Simulation summary

Q: What does LAK give for L12 AgPt$_3$ [Pm-3m] (remark: doubtful)?
A: The ΔE$_{mix}$ vs. Fm-3m Pt and Fm-3m Ag is -6.106 meV/atom.

Q: What does DFT (PBEsol) give for CuPt-type AgPt?
A: The mass per unit volume is 16.11 g/cm³, the average distance from each atom to its closest neighbor is 2.767 Å, the length of lattice vector a is 2.767 Å, the c-axis lattice parameter is 14.13 Å and the mean Ag-site bond distance (CN = 12) is 2.806 Å.

Task: estimate the DFT (PBEsol) result for löllingite (As$_2$Fe).
Answer: V/N 14.7 Å3/atom
Experiment gives it a volume of 15.24 Å³/atom (diffraction).

Q: What does DFT (PBE) give for ScGaN2 [R-3m]?
A: The calculated direct band gap is 1.293 eV.

Task: estimate the DFT (PBEsol) result for Cu$_2$IrRh [P3m1].
Answer: minimum optical phonon frequency ω$_{min}$ at the Γ point (imaginary modes negative) 81.58 cm^-1, ab-plane electron-phonon resistivity at 300 K 11.98 uOhm cm, ρ$_{ph}$(300 K) along c 12.84 uOhm cm, electron-phonon coupling constant λ 0.313 and 300 K electron mean free path 6.927 nm

Q: What does DFT (r2SCAN) give for Ta2Si [I4/mcm] (at 4 GPa)?
A: The V/N is 15.7 Å3/atom.

Task: estimate the DFT (LDA) result for AgCo$_2$Mo [P4/mmm].
Answer: calculated energy band gap 0.00 eV

Task: estimate the DFT (LDA) result for rock-salt ZrN [Fm-3m].
Answer: density of electronic states g(E) within roughly 0.2 eV on either side of the Fermi level 0.317 states/eV per atom and Fermi velocity averaged over the Fermi surface 10.59 10⁵ m/s